First-principles data

With PBEsol, we obtain for Mn2WSi (space group Fm-3m) (compare: mixture) a volume V from the PBE functional revised for solids (PBEsol) of 11.78 Å3/atom and an E$_{form}$ at the PBEsol level of -0.319 eV per atom. With PBEsol, we obtain for Pa2Ni9P (space group Immm) (compare: mixture) a volume V from the PBE functional revised for solids (PBEsol) of 12.85 Å3/atom and an E$_{form}$ at the PBEsol level of -0.545 eV per atom. Calculations on hexagonal PtTe (space group No. 194) (compare: structure) with PBEsol yield a volume V from the PBE functional revised for solids (PBEsol) of 21.40 Å3/atom and an E$_{form}$ at the PBEsol level of -0.207 eV per atom. In the lab, it shows a volume of 19.93 Å³/atom (diffraction). With PBEsol, we obtain for trigonal NiPt$_2$ (space group No. 164) (compare: elements) a volume V from the PBE functional revised for solids (PBEsol) of 13.71 Å3/atom, an E$_{form}$ at the PBEsol level of -0.031 eV per atom and a PBEsol max. site moment of 0.73 μ_B. Calculations on hexagonal LaCo$_4$B (space group No. 191) (compare: mixture) with PBEsol yield a volume V from the PBE functional revised for solids (PBEsol) of 12.43 Å3/atom, an E$_{form}$ at the PBEsol level of -0.219 eV per atom and a PBEsol max. site moment of 1.59 μ_B. With PBEsol, we obtain for hexagonal TiV$_2$ZnC$_2$ (space group No. 194) (compare: mixture) a volume V from the PBE functional revised for solids (PBEsol) of 11.16 Å3/atom and an E$_{form}$ at the PBEsol level of -0.582 eV per atom. Calculations on orthorhombic barium ferrate (BaFeO$_4$) (space group No. 62) (compare: mixture) with PBEsol yield a volume V from the PBE functional revised for solids (PBEsol) of 14.75 Å3/atom, an E$_{form}$ at the PBEsol level of -1.816 eV per atom and a PBEsol max. site moment of 1.15 μ_B. In experiments on it, the volume is 15.08 Å³/atom (diffraction). With PBEsol, we obtain for hexagonal Ru$_5$Si (space group No. 189) (compare: mixture) a volume V from the PBE functional revised for solids (PBEsol) of 13.17 Å3/atom and an E$_{form}$ at the PBEsol level of -0.049 eV per atom. Calculations on Ni2IrPt2 (space group R-3m) (compare: mixture) with PBEsol yield a volume V from the PBE functional revised for solids (PBEsol) of 13.16 Å3/atom, an E$_{form}$ at the PBEsol level of -0.015 eV per atom and a PBEsol max. site moment of 0.00 μ_B. With PBEsol, we obtain for monoclinic Ba$_3$In$_2$N$_4$ (space group No. 15) (compare: mixture) a volume V from the PBE functional revised for solids (PBEsol) of 19.57 Å3/atom and an E$_{form}$ at the PBEsol level of -0.371 eV per atom. With PBEsol, we obtain for trigonal Co$_{11}$Ga (space group No. 164) (compare: mixture) a volume V from the PBE functional revised for solids (PBEsol) of 10.58 Å3/atom, an E$_{form}$ at the PBEsol level of -0.030 eV per atom and a PBEsol max. site moment of 1.65 μ_B. With PBEsol, we obtain for Ba9Ge3N10 (space group P63/m) (compare: mixture) a volume V from the PBE functional revised for solids (PBEsol) of 21.08 Å3/atom and an E$_{form}$ at the PBEsol level of -0.590 eV per atom. Calculations on tetragonal La$_2$MgSi$_2$ (space group No. 127) (compare: mixture) with PBEsol yield a volume V from the PBE functional revised for solids (PBEsol) of 24.49 Å3/atom and an E$_{form}$ at the PBEsol level of -0.684 eV per atom. With PBEsol, we obtain for triclinic Hf$_4$Zr$_{16}$O$_{37}$S (space group No. 1) (compare: mixture) a volume V from the PBE functional revised for solids (PBEsol) of 12.21 Å3/atom and an E$_{form}$ at the PBEsol level of -3.352 eV per atom. With PBEsol, we obtain for Ti4Fe5Sb4 (space group P-43m) (compare: mixture) a volume V from the PBE functional revised for solids (PBEsol) of 15.54 Å3/atom, an E$_{form}$ at the PBEsol level of -0.406 eV per atom and a PBEsol max. site moment of 0.00 μ_B. Calculations on C54 titanium digermanide (space group No. 70) (compare: mixture) with PBEsol yield a volume V from the PBE functional revised for solids (PBEsol) of 15.49 Å3/atom and an E$_{form}$ at the PBEsol level of -0.519 eV per atom. In experiments on it, the volume is 15.97 Å³/atom (diffraction). With PBEsol, we obtain for tetragonal Ba$_2$La$_5$As$_4$S$_3$ (space group No. 139) (compare: mixture) a volume V from the PBE functional revised for solids (PBEsol) of 28.75 Å3/atom and an E$_{form}$ at the PBEsol level of -1.794 eV per atom. Calculations on Cs2PtGe2 (space group P-1) (compare: mixture) with PBEsol yield a volume V from the PBE functional revised for solids (PBEsol) of 31.67 Å3/atom and an E$_{form}$ at the PBEsol level of -0.236 eV per atom. With PBEsol, we obtain for cubic Ti$_5$Ta$_3$N$_8$ (space group No. 229) (compare: mixture) a volume V from the PBE functional revised for solids (PBEsol) of 9.77 Å3/atom and an E$_{form}$ at the PBEsol level of -1.626 eV per atom. Calculations on FeCoAs (space group F-43m) (compare: mixture) with PBEsol yield a volume V from the PBE functional revised for solids (PBEsol) of 13.45 Å3/atom, an E$_{form}$ at the PBEsol level of -0.109 eV per atom and a PBEsol max. site moment of 2.76 μ_B. Calculations on cubic La$_4$CuSb$_4$ (space group No. 215) (compare: mixture) with PBEsol yield a volume V from the PBE functional revised for solids (PBEsol) of 30.44 Å3/atom and an E$_{form}$ at the PBEsol level of -1.101 eV per atom. Calculations on tetragonal Lu$_2$InSi$_2$ (space group No. 127) (compare: mixture) with PBEsol yield a volume V from the PBE functional revised for solids (PBEsol) of 19.66 Å3/atom and an E$_{form}$ at the PBEsol level of -0.661 eV per atom. Calculations on rock-salt calcium telluride (compare: elements) with PBEsol yield a volume V from the PBE functional revised for solids (PBEsol) of 31.17 Å3/atom and an E$_{form}$ at the PBEsol level of -1.661 eV per atom. Experiment gives it a volume of 31.93 Å³/atom (diffraction) and a formation enthalpy of -65 kcal/mol (NaCl type, 298 K). With PBEsol, we obtain for tetragonal BaCoGeO (space group No. 129) (compare: mixture) a volume V from the PBE functional revised for solids (PBEsol) of 17.09 Å3/atom, an E$_{form}$ at the PBEsol level of -1.376 eV per atom and a PBEsol max. site moment of 0.00 μ_B. With PBEsol, we obtain for hexagonal NaHg$_2$ (space group No. 191) (compare: elements) a volume V from the PBE functional revised for solids (PBEsol) of 23.35 Å3/atom and an E$_{form}$ at the PBEsol level of -0.265 eV per atom. Experimentally, it has a volume of 23.58 Å³/atom (diffraction) and a formation enthalpy of -75.32 kJ/mol (powder, calorimetry). With PBEsol, we obtain for hexagonal La$_3$TiSb$_5$ (space group No. 193) (compare: elements) a volume V from the PBE functional revised for solids (PBEsol) of 26.64 Å3/atom and an E$_{form}$ at the PBEsol level of -1.051 eV per atom. Calculations on cubic gadolinium pyrogermanate (Gd$_2$Ge$_2$O$_7$) (space group No. 227) (compare: structure) with PBEsol yield a volume V from the PBE functional revised for solids (PBEsol) of 11.33 Å3/atom, an E$_{form}$ at the PBEsol level of -2.655 eV per atom and a PBEsol max. site moment of 6.73 μ_B. In the lab, Gd2Ge2O7 (P1) shows a volume of 13.02 Å³/atom (diffraction). Calculations on orthorhombic LuFe$_2$SiC (space group No. 63) (compare: elements) with PBEsol yield a volume V from the PBE functional revised for solids (PBEsol) of 12.29 Å3/atom, an E$_{form}$ at the PBEsol level of -0.607 eV per atom and a PBEsol max. site moment of 0.00 μ_B. With PBEsol, we obtain for orthorhombic ZrNiSb (space group No. 62) (compare: mixture) a volume V from the PBE functional revised for solids (PBEsol) of 17.39 Å3/atom and an E$_{form}$ at the PBEsol level of -0.707 eV per atom. Calculations on Zr4Mn3Fe3Co2 (space group P-6m2) (compare: elements) with PBEsol yield a volume V from the PBE functional revised for solids (PBEsol) of 13.52 Å3/atom, an E$_{form}$ at the PBEsol level of -0.267 eV per atom and a PBEsol max. site moment of 1.38 μ_B. Calculations on Cs2Sc5Th3As4Te6 (space group R-3m) (compare: mixture) with PBEsol yield a volume V from the PBE functional revised for solids (PBEsol) of 28.25 Å3/atom and an E$_{form}$ at the PBEsol level of -1.293 eV per atom. With PBEsol, we obtain for monoclinic Ca$_4$Hf$_3$Ta$_2$N$_{10}$ (space group No. 12) (compare: mixture) a volume V from the PBE functional revised for solids (PBEsol) of 12.92 Å3/atom and an E$_{form}$ at the PBEsol level of -1.521 eV per atom.